First-principles data

[DFT (r2SCAN)] orthorhombic Ca5In6La in Cmmm: interband ε2 (0.5 eV) = 55, interband ε2 (0.75 eV) = 30, interband ε2 (1 eV) = 22, interband ε2 (1.25 eV) = 20, interband ε2 (1.5 eV) = 22, interband ε2 (2 eV) = 15
[hybrid DFT (HSE06)] monoclinic AgLaO8W2 in C2/m: calculated band gap = 4.5 eV
[DFT (r2SCAN)] HfNi6Sn in P4/mmm: volume = 13 Å³/atom
[r²SCAN+rVV10] monoclinic NpRb2SnTe4 in P2/m: distance to the next valence band of its spin = 0.18 eV
[DFT (r2SCAN)] tetragonal MoW3 in P4/mmm: interband ε2 (0.5 eV) = 28, interband ε2 (0.75 eV) = 32, interband ε2 (1 eV) = 22, interband ε2 (1.25 eV) = 19, interband ε2 (1.5 eV) = 20, interband ε2 (2 eV) = 25
[r²SCAN + SOC] tetragonal BrSb5Sr8 in I-4: valence split off energy = 0.48 eV, valence spin splitting = 0.00 meV, conduction spin splitting = 0.00 meV
[r²SCAN+rVV10] C24H24F6PS16 in P-1: absorption of a small sphere in water (400 to 700 nm) = 2.7 μm²/μm³, absorption of a small sphere in water (700 to 1350 nm) = 2.1 μm²/μm³
[r²SCAN+rVV10] Sb16Te3 in R-3m: states at Fermi level with spin-orbit coupling = 0.03 per eV per atom
[DFT (r2SCAN)] orthorhombic Al3Au2HfIrZr2 in Amm2: absorption of a small sphere in water (400 to 700 nm) = 14 μm²/μm³, absorption of a small sphere in water (700 to 1350 nm) = 5.2 μm²/μm³
[DFT (r2SCAN)] tetragonal CdZr in P4/nmm: nearest neighbours (Cd–Cd) = 3.04 Å, nearest neighbours (Zr–Zr) = 3.14 Å
[DFT (r2SCAN)] monoclinic Ta5Ti in P21/m: reflectance (450 nm) = 42 %, reflectance (550 nm) = 36 %, reflectance (633 nm) = 58 %, reflectance (650 nm) = 64 %
[hybrid DFT (HSE06)] alpha-MoO3 in Pnma: calculated band gap = 3.3 eV; vs experiment: band gap = 3.2 eV (orthorhombic alpha-MoO3)